Computed values

Formula & Space group & Case & Functional & Remark & Result & expt. \\
\hline
Hf2CaSrN4 & P4mm, No. 99 & - & PET-OMAD-S (machine-learned potential) & - & E_f -1.53 eV/atom & - \\
CaV2O6 & C2/m & - & evGW0@PBEsol & - & theoretical energy band gap 5.83 eV & - \\
In2Si2O7 & C2/m & -2% uniaxial strain along [001] & optB86b-vdW & - & theoretical smallest direct gap 2.806 eV & - \\
Sc3Pt2Ga & P4/mmm & - & r²SCAN+SOC & - & theoretical energy band gap 0.00 eV & - \\
InNb4C2Te & P-6m2, No. 187 & - & HSE06 hybrid DFT & doubtful: it includes the strain energy of another functional's geometry & E_f -0.52 eV/atom & - \\
TiCdSeO6 & P312, No. 149 & - & DFT-LDA & - & mean atomic volume 11.3 Å³ per atom & - \\
Ni2Al & I4/mmm & on the lattice of Pt2Al & r2SCAN meta-GGA & - & theoretical energy band gap 0.00 eV & - \\
YLuGe2O7 & C2 & - & r²SCAN+D3(BJ) & doubtful: the cells may differ in a second way, such as a distortion that only some of them made, so their differences needn't come from the stated change & static dielectric constant 10.3 & - \\
YScN2 & Pmm2, No. 25 & - & GGA-PBEsol & - & D_calc 5.264 g/cm^3; avg. NN distance r_NN 2.295 Å; lattice constant a 3.295 Å; lattice constant b 4.690 Å; unit-cell edge length c 9.913 Å; ⟨d_NN⟩ (Y site, 6-fold coordination) 2.369 Å & - \\
Rb2CsNbO4 & I-42m & - & HSE06 hybrid DFT & - & elastic modulus C33 25.69 GPa; elastic modulus C44 13.19 GPa; isotropic Poisson ratio (VRH) 0.369; longitudinal wave speed c_L in a polycrystal 3.154 km s⁻¹; transverse sound velocity v_t of the polycrystalline aggregate 1.437 km s⁻¹; Debye temperature from elastic wave velocities 164.3 K & - \\
IrRuY & Imma, No. 74 & (001)-plane biaxial strain: -1.5% & r²SCAN+SOC & - & mean atomic volume 17.6 Å³ per atom & - \\
AgCs3Te & P6_3/m, No. 176 & uniaxial [0001] strain of -0.5% & r²SCAN+rVV10 & doubtful & density of electronic states g(E) within roughly 0.2 eV on either side of the Fermi level 0.343 states/eV per atom & - \\
Ru3As7P5 & P1, No. 1 & - & r²SCAN+D3(BJ)-ATM & - & E_f -0.35 eV/atom & - \\
Al2In2As3P & Amm2, No. 38 & - & r2SCAN meta-GGA & - & D_calc 4.509 g/cm^3; avg. NN distance r_NN 2.477 Å; lattice constant a 4.129 Å; lattice constant b 8.231 Å; unit-cell edge length c 11.69 Å; ⟨d_NN⟩ (P site, 4-fold coordination) 2.490 Å & - \\
AlGa2In2As5 & R3m, No. 160 & - & GGA-PBEsol & - & B_0 63 GPa & - \\
V2CoS6 & C2/m, No. 12 & - & DFT-LDA & - & magnetic moment 0.06 μB/atom & - \\
RuCoMn2Y2Ge4 & C222, No. 21 & - & r²SCAN+rVV10 & - & density of electronic states g(E) within roughly 0.2 eV on either side of the Fermi level 0.469 states/eV per atom; DOS spin polarization near E_F 3.13 %; largest on-site spin moment 3.360 μB & - \\
cubic perovskite MoBaO3 & Pm-3m, No. 221 & uniaxial [001] strain of +0.5% & r2SCAN meta-GGA & - & density of electronic states g(E) within roughly 0.2 eV on either side of the Fermi level 0.383 states/eV per atom; strain energy 0.118 meV atom⁻¹; uniaxial stress (+ tensile, − compressive) 0.775 GPa & - \\
CuPd2Pt3 & P-3m1, No. 164 & - & HSE06 hybrid DFT & - & theoretical energy band gap 0.00 eV & - \\
Ti3TeS5 & Cm, No. 8 & - & r²SCAN+D3(BJ) & - & mean atomic volume 20.7 Å³ per atom & - \\
InSr2O3H & I4mm, No. 107 & - & GGA-PBEsol & - & E_f -1.90 eV/atom & - \\
LiO2Cl & Cmcm, No. 63 & 3 GPa & rev-vdW-DF2 & - & mean atomic volume 12.6 Å³ per atom & LiO2Cl (P42/ncm) at ambient pressure: volume 14.35 Å³/atom (293 K, diffraction) \\
Si2CSn & Fmm2, No. 42 & (010)-plane biaxial strain: +3% & BEEF-vdW & - & strain energy 19.80 meV atom⁻¹; mean in-plane normal stress in the tension-positive convention 5.282 GPa & - \\
GaCdSc & P-6m2, No. 187 & - & HSE06 hybrid DFT & - & density of electronic states g(E) within roughly 0.2 eV on either side of the Fermi level 0.467 states/eV per atom; Fermi-surface average of v_F 6.432 10⁵ m/s; polycrystalline shear modulus in the Voigt-Reuss-Hill approximation 49.12 GPa; VRH-averaged elastic modulus E 121.8 GPa; elastic modulus C11 152.6 GPa; elastic modulus C12 58.60 GPa & - \\